Simulation summary

At the rigid-ion Morse (force field) level, SrSnO3 (space group Cmcm) shows a volume of 13 Å³ per atom. In experiments on SrSnO3 (Pnma), the volume is 13.07 Å³/atom (diffraction).
At the DFT (LDA) level, SrPt<sub>2</sub>As<sub>2</sub> (space group I4/mmm) shows a volume of 20 Å³ per atom.